Calculated properties

wurtzite ZnSe in P63mc by CHGNet 0.3.0 (machine-learned potential) => compression modulus 46 GPa [measured: ZnSe (F-43m): bulk modulus 64.57 GPa]
W3Mo2CrN6 in C2/m, +2.4% biaxial strain in the (001) plane by PBE => maximum first-shell N–neighbour separation r_max 2.323 Å, out-of-plane strain ε⊥ for the (001) orientation -1.550 %
manganese aluminum boride MAB phase in Cmmm by AM05 => magnetic moment 0.14 μB per atom
Rb2CO3 (rubidium carbonate) in P63/mcm by r2SCAN => formation enthalpy -1.84 eV atom⁻¹ [measured: Rb2CO3 (P21/c): formation enthalpy -1.9623 eV/atom (298 K)]
ordered Cd1.5Mg0.5SnO4 in Pm by PBEsol => volume 12.3 Å³/atom
PtTe2 (platinum ditelluride) in P-3m1, on the lattice of VTe2 by LDA (remark: doubtful) => avg. Fermi velocity vF 6.102 10⁵ m/s
BaFeO3 in Pm-3m, +0.75% shear strain between [001] and [110] by WC => magnetic moment 0.72 μB per atom [measured: unstrained BaFeO3 (cubic perovskite, Pm-3m): saturation moment per atom 0.7 μB (powder, in a saturating field, magnetisation)]
Pt2Co3AgAl6 in P-3m1 by PBE => volume 13.5 Å³/atom
KAsO2 (potassium arsenite) in Pbcm, +2% biaxial strain in the (100) plane by PBEsol => maximum first-shell As–neighbour separation r_max 1.873 Å, out-of-plane strain ε⊥ for the (100) orientation -0.754 %
LaY in P-6m2, +3.6% biaxial strain in the (0001) plane by PBEsol => out-of-plane strain ε⊥ for the (0001) orientation -2.217 %
wurtzite gallium nitride in P63mc, at 10 GPa by GW (G₀W₀@PBE) => calculated minimum direct energy gap 3.274 eV [measured: GaN (hexagonal, P63mc) at ambient pressure: band gap 3.45 eV]
VSeS in P-6m2, on the lattice of WSeS by optB86b-vdW => magnetic moment 0.27 μB per atom